Computed values

When CaSrCsO6I (space group R3, rhombohedral) is calculated with SevenNet-0 (machine-learned potential), the mean atomic volume is 17.5 Å³ per atom.
When Bi2NbCaO8 (space group Cmmm, orthorhombic) is calculated with r2SCAN, the mean atomic volume is 13.9 Å³ per atom.
We ran PBEsol on Co2MnAs2 (space group P-3m1, trigonal) and found that its mean atomic volume is 13.4 Å³ per atom.
We ran PET-OMat-S (machine-learned potential) on WTa5 (space group Cmmm, orthorhombic) and found that its mean atomic volume is 17.9 Å³ per atom.
When NiPt2Fe3 (space group C2/m, monoclinic) is calculated with EAM (force field), the mean atomic volume is 12.0 Å³ per atom.
We ran r2SCAN on AlNiCeSi3 (space group Cmcm, orthorhombic) and found that its mean atomic volume is 16.5 Å³ per atom.
When CdS (space group Pmmn, orthorhombic) is calculated with HSE06, the mean atomic volume is 27.9 Å³ per atom. Experimentally, CdS (F-43m) has a volume of 24.81 Å³/atom (diffraction).
When Cu2NiCo (space group R-3m, rhombohedral) is calculated with EAM (force field), the mean atomic volume is 11.4 Å³ per atom.
We ran HSE06 on MnZrSrBaO6 (space group F-43m, cubic) (remark: not the ground state) and found that its mean atomic volume is 12.7 Å³ per atom.
When NaK3H4 (space group Pm-3m, cubic) is calculated with CHGNet 0.3.0 (machine-learned potential), the mean atomic volume is 21.4 Å³ per atom.
When SnPtLi (space group F-43m, cubic) is calculated with HSE06, the mean atomic volume is 19.4 Å³ per atom.
We ran SevenNet-0+D3(BJ) (machine-learned potential) on Ga2In2S3Se (space group Cm, monoclinic) and found that its mean atomic volume is 24.7 Å³ per atom.
We ran PBEsol on FeMnTa2 (space group P4/mmm, tetragonal) and found that its mean atomic volume is 13.8 Å³ per atom.
When AlNiCoRu (space group I-4m2, tetragonal) is calculated with MACE-MPA-0 (machine-learned potential), the mean atomic volume is 12.3 Å³ per atom.
When Ga2Al3Zn3 (space group R-3m, rhombohedral) is calculated with MACE-MPA-0 (machine-learned potential), the mean atomic volume is 16.5 Å³ per atom.
We ran MACE-MPA-0 (machine-learned potential) on celestine (SrSO4) and found that its mean atomic volume is 13.5 Å³ per atom. Experimentally, it has a volume of 12.83 Å³/atom (diffraction).